Computed values

C24H12Cl4N4O2S8 in P-1, at 1.5 GPa
functional: r²SCAN+D3(BJ)
lattice constant a: 3.577 Å
lattice constant b: 11.68 Å
lattice constant c: 15.51 Å
density: 2.063 g/cm³
mean distance to the nearest neighbour: 1.303 Å
shortest distance from S to its first shell of neighbours: 1.711 Å
observed: C24H12Cl4N4O2S8 (P-1): a = 3.757, b = 12.243, c = 15.804 Å (293.1 K, X-ray diffraction, on the paper's own axes)

Ag5F4I in I4/m, tetragonal, (001) plane strained biaxially by +1.5%
functional: HSE06
lattice constant a: 8.219 Å
lattice constant c: 5.417 Å
density: 6.737 g/cm³
mean distance to the nearest neighbour: 2.380 Å
shortest distance from I to its first shell of neighbours: 2.709 Å
longest distance from I to its first shell of neighbours: 2.857 Å

Co3Ni2Cu2 in R3m, rhombohedral
functional: r²SCAN
lattice constant a: 2.475 Å
lattice constant c: 43.12 Å
density: 9.174 g/cm³
mean distance to the nearest neighbour: 2.459 Å
shortest distance from Cu to its first shell of neighbours: 2.475 Å
longest distance from Cu to its first shell of neighbours: 2.557 Å

In4AlN4Sb in R3m, rhombohedral
functional: r²SCAN
lattice constant a: 3.380 Å
lattice constant c: 53.44 Å
density: 6.256 g/cm³
mean distance to the nearest neighbour: 2.146 Å
shortest distance from Al to its first shell of neighbours: 1.859 Å
longest distance from Al to its first shell of neighbours: 2.021 Å

C12H16Cl2AuN4O2 in P-1, triclinic, pressurized to 8 GPa
functional: r²SCAN+D3(BJ)
lattice constant a: 3.291 Å
lattice constant b: 7.386 Å
lattice constant c: 11.97 Å
density: 2.993 g/cm³
mean distance to the nearest neighbour: 1.230 Å
shortest distance from Cl to its first shell of neighbours: 2.419 Å

stannite Cu2MnSnS4 in I-42m, tetragonal, +1% uniaxial deformation along [001]
functional: PBEsol
lattice constant a: 5.397 Å
lattice constant c: 10.79 Å
density: 4.532 g/cm³
mean distance to the nearest neighbour: 2.308 Å
shortest distance from Cu to its first shell of neighbours: 2.276 Å
longest distance from Cu to its first shell of neighbours: 2.276 Å
observed: unstrained Cu2MnSnS4 (tetragonal, I-42m): density = 4.343 g/cm³ (X-ray density); unstrained Cu2MnSnS4 (I-42m): a = 5.514, c = 10.789 Å (single crystal, 15.2 K, single-crystal neutron diffraction)

Rh10SnGe5 in Pm, +1.5% biaxial strain in the (001) plane
functional: r²SCAN
lattice constant a: 5.620 Å
lattice constant b: 4.054 Å
lattice constant c: 10.26 Å
density: 10.74 g/cm³
mean distance to the nearest neighbour: 2.457 Å
shortest distance from Sn to its first shell of neighbours: 2.661 Å

CaScSb2 in I4/mmm, tetragonal, (001) plane strained biaxially by +1.2%
functional: r²SCAN
lattice constant a: 4.571 Å
lattice constant c: 22.26 Å
density: 4.692 g/cm³
mean distance to the nearest neighbour: 3.078 Å
shortest distance from Sc to its first shell of neighbours: 2.899 Å
longest distance from Sc to its first shell of neighbours: 3.232 Å